Simulation summary

[DFT-r2SCAN] Mn3Al2B2 in Cmmm: bulk modulus = 119 GPa
[DFT-r2SCAN] Mn2CuAl3 in P4/mmm: bulk modulus = 110 GPa
[DFT-r2SCAN] Nb2V3Mo2 in R-3m: bulk modulus = 186 GPa
[DFT-r2SCAN] TiRu6Si5 in Cmmm: bulk modulus = 275 GPa
[DFT-r2SCAN] YAgOS in Pcca: bulk modulus = 82 GPa
[DFT-r2SCAN] Nb2Cr3Ru in P63/mmc: bulk modulus = 161 GPa
[DFT-r2SCAN] ordered Zr0.2Ti0.8Co in P4/mmm: bulk modulus = 153 GPa
[DFT-r2SCAN] ordered IrSn0.75Si0.25 in Pm: bulk modulus = 160 GPa
[r²SCAN+U] Bi2FeIrO8 in Cmmm: bulk modulus = 147 GPa
[DFT-r2SCAN] TaV4W in F-43m: bulk modulus = 233 GPa
[DFT-r2SCAN] YAu4 in I4/m: bulk modulus = 124 GPa
[r²SCAN+rVV10] C10H14Cd2Cl4CuN4O8 in P-1: bulk modulus = 22 GPa
[DFT-r2SCAN] BaAg2Ga in P63/mmc: bulk modulus = 44 GPa
[DFT-r2SCAN] Sr3Cu2Sn4 in C2/m: bulk modulus = 46 GPa
[r²SCAN+U] YAgNiF6 in P-31c: bulk modulus = 49 GPa
[DFT-r2SCAN] Hf3Ti2Sn3 in P6_3/mcm: bulk modulus = 124 GPa
[DFT-r2SCAN] Ta2IrB2 in P4/mbm: bulk modulus = 314 GPa
[DFT-r2SCAN] SrAu2F8 in I422: bulk modulus = 32 GPa
[DFT-r2SCAN] Y2Cu4GaGe3 in P-4m2: bulk modulus = 109 GPa
[DFT-r2SCAN] Ba3Ga2Al4 in C2/m: bulk modulus = 38 GPa
[DFT-r2SCAN] Fe2Ni in C2/m: bulk modulus = 184 GPa [experimental value: Fe2Ni (alloy, Fm-3m): bulk modulus 101.6 GPa (298 K, adiabatic)]
[DFT-r2SCAN] Co3Ni2Ir3 in C2/m: bulk modulus = 221 GPa
[DFT-r2SCAN] TaNbNiRh in P4mm: bulk modulus = 222 GPa
[DFT-r2SCAN] CaLa5Zn6 in Cmmm: bulk modulus = 47 GPa
[DFT-r2SCAN] Y2ScAg in Imm2: bulk modulus = 54 GPa
[DFT-r2SCAN] Sc3ZrP3 in P2_13: bulk modulus = 115 GPa
[r²SCAN+rVV10] Mg2ZnBi2 in P3m1: bulk modulus = 44 GPa
[DFT-r2SCAN] Sr2CaPd2Pt7 in R-3m: bulk modulus = 146 GPa
[DFT-r2SCAN] Y2RhCuAl4 in Amm2: bulk modulus = 94 GPa
[DFT-r2SCAN] ordered Mg0.9375Zn0.0625O in P4/mmm: bulk modulus = 168 GPa
[DFT-r2SCAN] YScPd4Ga2 in P-6m2: bulk modulus = 123 GPa
[r²SCAN+U] Mg30AlVO32 in P4/mmm: bulk modulus = 165 GPa